DFT results

## CdAs2 [I4_122], (110) biaxial strain, ε = -1.5%
optPBE-vdW results
volume: 26.1 A^3/atom

## BiInO3 [R-3]
DFT (r2SCAN) results
volume: 14.3 A^3/atom
experiment: BiInO3 (Pna21): volume = 13.99 Å³/atom (diffraction)

## Be2PbZnTe4 [P3m1]
HISS+SOC results
remark: without LO-TO splitting
highest Γ-point phonon frequency: 434 cm-1

## LiGaSnS4 [I-4]
PET-OMAD-S (machine-learned potential) results
formation energy from the elements: -0.74 eV/atom